DFT results

InHf5 (P4/mmm, No. 123) (spin-orbit: if heavy) was studied in Eliashberg theory (on r2SCAN's linear response, with PBEsol's spin-orbit correction), where its superconducting temperature by isotropic Eliashberg theory equals 0.8 K, its superconducting temperature by anisotropic Eliashberg theory in r2SCAN, with any correction for spin-orbit coupling equals 0.9 K, its electron-phonon coupling λ equals 0.49, its logarithmic mean energy of the phonons that couple in r2SCAN, with any correction for spin-orbit coupling equals 10.9 meV, its Sommerfeld coefficient γ in r2SCAN, with any correction for spin-orbit coupling equals 17.69 mJ/(mol K²) and its London penetration depth without defects equals 106 nm.

InAuSe2 (R-3m, No. 166) was studied in HISS, where its calculated band gap by HISS equals 1.15 eV and its calculated excess of the least direct gap over the band gap by HISS equals 0.28 eV.

γ-BWO was studied in HSE06, where its lattice thermal conductivity in its best direction at 300 K by the Boltzmann equation in HSE06 equals 2.44 W/(m K).

rhombohedral neodymium aluminate was studied in r2SCAN, where its volume equals 11 Å³ per atom. As measured, it has a volume of 10.69 Å³/atom (diffraction).